Computed values

## TaNb2WC4 (R3m), (11-20) surface, 7.8 Å film
rev-vdW-DF2 results
remark: doubtful: it includes the strain energy of another functional's geometry
surface formation energy: 3.4 J/m2

## scandium oxybromide, Zr_Sc defect in a sheet, substitution level 1/8
hybrid DFT (HSE06) results
calculated max. energy gap near EF: 3.321 eV
calculated E_LUMO − E_HOMO: 1.290 eV
net spin magnetic moment per cell: 1 μ_B
largest local magnetic moment (spin contribution): 0.460 μ_B

## ordered TaW0.5Mo0.5P2 (P-6m2), neutral H_i defect, 32-atom simulation cell
DFT (r2SCAN) results
maximum host-atom displacement: 0.030 angstrom

## silver chloride (R3m), (11-20) surface, 6.3 Å thick film
DFT (PBEsol) results
ionization potential: 6.4 eV
expt.: AgCl (Fm-3m): ionisation energy 6 eV (photoemission threshold)

## Pb3S2Se (Immm), (100) surface, 8.4 Å thick film
HSEsol+SOC results
ionization potential: 5.1 eV

## titanium monotelluride (P-6m2)
PET-OMat-S (machine-learned potential) results
cell volume per atom: 21 Å^3/atom
expt.: TiTe (P63/mmc): volume 20.34 Å³/atom (diffraction)

## orthorhombic perovskite lanthanum indate, As_O defect (3-fold site), substitution level 1/24
EV93 results
net spin magnetic moment per cell: 0.995 μ_B
largest local magnetic moment (spin contribution): 0.346 μ_B

## CaV2O5 (Pmmn)
SCAN0 results
remark: not the ground state
calculated max. energy gap near EF: 4.464 eV
calculated E_LUMO − E_HOMO: 4.464 eV
largest local magnetic moment (spin contribution): 1.024 μ_B

## ReCoSr2O6 (P21/c)
DFT (r2SCAN) results
remark: not the ground state
largest local magnetic moment (spin contribution): 2.570 μ_B

## AlLaCa2N (Cmmm)
SG4 results
density of electronic states g(E) within roughly 0.4 eV on either side of the Fermi level: 0.813 states/eV per atom

## IrBaGe3 (I4mm), Si_Ge defect (4-fold site), substitution level 1/15
DFT (r2SCAN) results
substitution energy: 0.0 eV

## AlCu2Pt (I-4m2), Ge_Al defect, substitution level 1/8
DFT (r2SCAN) results
substitution energy: 1.4 eV

## Sn2CaS3 (I4/mmm), (110) surface, 8.6 Å thick film
hybrid DFT (HSE06) results
ionization potential: 4.1 eV

## Hf4O (Fdd2)
DFT (PBEsol) results
density of electronic states g(E) within roughly 0.2 eV on either side of the Fermi level: 0.539 states/eV per atom
Voigt–Reuss–Hill shear modulus: 77.51 GPa
E_VRH: 197.7 GPa
Poisson's ratio (Voigt–Reuss–Hill average): 0.275
speed of sound (longitudinal, polycrystalline): 4.287 km s⁻¹
transverse sound velocity vt of the polycrystalline aggregate: 2.387 km s⁻¹

## CuPdHf4 (P4/mmm), neutral H_i defect, 54-atom simulation cell
MS-PBEl results
density of electronic states g(E) within roughly 0.4 eV on either side of the Fermi level: 0.630 states/eV per atom

## NiCo2RhRu (Cm)
PET-OMat-S (machine-learned potential) results
transverse sound velocity vt of the polycrystalline aggregate: 3.156 km s⁻¹
ΘD (elastic): 454.5 K

## GaY3Si3 (Imm2), (010) surface, 10.4 Å thick film
r²SCAN+SOC results
workfunction: 3.9 eV

## Rh2AsBi (P21/c)
r²SCAN+SOC results
density of electronic states g(E) within roughly 0.4 eV on either side of the Fermi level: 0.529 states/eV per atom

## BiAg2O3 (Pnn2)
hybrid DFT (HSE06) results
remark: doubtful
calculated max. energy gap near EF: 1.823 eV
expt.: optical gap 1.25 eV (roughly, at an unstated temperature, by spectroscopic ellipsometry, on a polycrystal)

## NiPt3O8 (R-3m), sheet, 2L
DFT (PBEsol) results
EA: 6.5 eV

## PtRu5 (P-6m2), (11-20) surface, 6.8 Å thick film
DFT (r2SCAN) results
density of electronic states g(E) within roughly 0.2 eV on either side of the Fermi level: 1.263 states/eV per atom

## Al2Cr3WC2 (P3m1), (11-20) surface, 7.2 Å thick film
DFT (r2SCAN) results
remark: doubtful
surface formation energy: 2.2 J/m2

## MgRa2F6 (I4/mmm)
SOGGA results
relative permittivity εr (electronic contribution, averaged over directions): 2.577
isotropically averaged refractive index n(λ → ∞): 1.605
birefringence Δn (ne − no): -0.009

## SnCuAg2Se4 (I-4)
DFT (PBEsol) results
calculated electronic band gap: 0.0 eV